{"compound": "ordered Sn0.125Si0.875C", "space_group": "R3m, no. 160", "method": "revTPSS", "hole effective mass (harmonic mean over directions) [mₑ]": 0.595}
{"compound": "Al2Ga2InYP6", "space_group": "Cm, no. 8", "system": "-1.6% biaxial strain parallel to (010)", "method": "PBEsol", "unit-cell parameter a [Å]": 14.66, "cell parameter along the b axis [Å]": 4.027, "c-axis lattice parameter [Å]": 9.406, "density [g/cm^3]": 3.639, "mean nearest-neighbor separation [Å]": 2.376, "shortest bond length from Al to its first coordination sphere [Å]": 2.317}
{"compound": "BaPbTi2O6", "space_group": "I4mm", "method": "PBE", "ε(0)": 40}
{"compound": "Mg2AuNi", "space_group": "P4/mmm, no. 123", "system": "-1% biaxial strain parallel to (110)", "method": "PBE", "relative change in the (110) interplanar spacing [%]": 1.697}
{"compound": "ordered Hf0.5Zr0.5O2", "space_group": "Pc, no. 7", "system": "+1.6% biaxial strain parallel to (001)", "method": "r2SCAN", "atomic volume [Å³ per atom]": 11}
{"compound": "CoSi", "space_group": "P63/mmc, no. 194", "method": "TPSS", "N(E) within ~0.2 eV of EF [states/eV per atom]": 0.488, "mean magnitude of the group velocity on the Fermi surface [10⁵ m/s]": 5.538}
{"compound": "Mg2Pd3O8", "space_group": "P63mc", "system": "on the lattice of Mg2Ni3O8", "method": "PBEsol", "remark": "without LO-TO splitting", "ω_max(Γ) [cm⁻¹]": 790}
{"compound": "Ga2InN3", "space_group": "Cm, no. 8", "method": "PET-OMAD-S (machine-learned potential)", "atomic volume [Å³ per atom]": 13}
{"compound": "GeSnSSe", "space_group": "R3m, no. 160", "method": "optB88-vdW", "calculated energy band gap [eV]": 0.5}
{"compound": "AlNb4C3 MAX phase", "system": "strained +2.4% in shear between [1-100] and [11-20]", "method": "MACE-MPA-0 (machine-learned potential)", "E_strain [meV atom⁻¹]": 2.960, "shear stress [GPa]": 3.017}
{"compound": "GeS2", "system": "atomically thin sheet, in-plane uniaxial ε = +3%, ⊥ shortest lattice translation", "method": "PBEsol", "electron affinity [eV]": 4.5}
{"compound": "ReWSe4", "space_group": "P-6m2, no. 187", "method": "HSEsol", "largest local spin magnetic moment μ_spin [μ_B]": 0.761}
{"compound": "ordered In0.75Ga0.25As", "space_group": "R3m, no. 160", "method": "WC", "ΔHf [eV per atom]": -0.2}
{"compound": "CaCu5-type LaNi5", "space_group": "P6/mmm", "method": "PBEsol", "atomic volume [Å³ per atom]": 14, "observed": "volume 14.46 Å³/atom (diffraction)"}
{"compound": "Cd6SeS2Te3", "space_group": "P31m, no. 157", "method": "PBE+D3(BJ)", "remark": "doubtful: the gap is so narrow that the bands may be crossed or inverted", "calculated minimum vertical band gap [eV]": 0.091}
{"compound": "O3-CoNaO2", "system": "-4.5% axial strain in the [0001] direction", "method": "PBEsol", "remark": "doubtful", "ε(0)": 11}
{"compound": "Pb5Ge11", "space_group": "P3m1", "method": "r2SCAN", "atomic volume [Å³ per atom]": 28}
{"compound": "PbCsF3", "space_group": "Amm2, no. 38", "method": "r2SCAN+D3(BJ)", "remark": "doubtful: it includes the strain energy of another functional's geometry", "ΔHf [eV per atom]": -2.7}
{"compound": "trigonal Y2O2S", "method": "PBEsol", "calculated energy band gap [eV]": 2.8, "observed": "band gap 4.7 eV"}
{"compound": "CdAuAlS4", "space_group": "R3m", "method": "PBEsol", "calculated energy band gap [eV]": 0.0}
{"compound": "CdGeN2", "space_group": "P3m1, no. 156", "system": "lattice parameters set to ZnGeN2 values", "method": "RPBE", "N(E) within ~0.2 eV of EF [states/eV per atom]": 0.088}
{"compound": "C14 Laves phase Fe2Ti", "system": "-1% biaxial strain parallel to (11-20)", "method": "EAM (force field)", "atomic volume [Å³ per atom]": 13, "observed": "unstrained Fe2Ti (P63/mmc): volume 12.89 Å³/atom (diffraction)"}
{"compound": "Al2RhLi", "space_group": "Fm-3m, no. 225", "system": "+2% biaxial strain parallel to (001)", "method": "r2SCAN", "lowest q = 0 optical phonon frequency ν_opt (minus sign if imaginary) [cm⁻¹]": 199.1}
{"compound": "ZnBeSeTe", "space_group": "P3m1, no. 156", "system": "(0001) biaxial strain, ε∥ = +3%, ε⊥ = 0", "method": "RPBE", "CBM effective mass [mₑ]": 0.21}
{"compound": "IrMoO5", "space_group": "Amm2", "method": "r2SCAN", "ΔHf [eV per atom]": -1.4}
{"compound": "Ca2AsVO6", "space_group": "I4/m, no. 87", "system": "lattice parameters set to Ca2SbVO6 values", "method": "PBE", "N(E) within ~0.2 eV of EF [states/eV per atom]": 0.482, "degree of spin polarisation around EF [%]": 82.36, "largest local spin magnetic moment μ_spin [μ_B]": 1.637}
{"compound": "stannite SnZnCu2Se4", "system": "-1.6% biaxial strain parallel to (001)", "method": "LDA", "atomic volume [Å³ per atom]": 22, "observed": "unstrained SnZnCu2Se4 (I-42m): volume 22.93 Å³/atom (diffraction)"}
{"compound": "ordered Hf0.25Zr0.75O2", "space_group": "I-42m, no. 121", "method": "HSE06@PBE", "calculated minimum vertical band gap [eV]": 6.252}
{"compound": "Mo4YN5", "space_group": "P4/mmm, no. 123", "system": "+3% axial strain in the [001] direction", "method": "PBEsol", "mean transverse strain ε_trans [%]": -1.179}
{"compound": "zinc-blende AlSb", "system": "+3% biaxial strain parallel to (111)", "method": "r2SCAN+SOC", "calculated minimum vertical band gap [eV]": 1.236, "observed": "unstrained AlSb (F-43m): smallest direct gap 2.27 eV (300 K)"}
{"compound": "Al2BiLaO6", "space_group": "R32, no. 155", "method": "r2SCAN", "CBM effective mass [mₑ]": 0.32}
{"compound": "NiPt8Fe7", "space_group": "Cmmm, no. 65", "system": "-2% biaxial strain parallel to (001)", "method": "PBEsol", "atomic volume [Å³ per atom]": 13}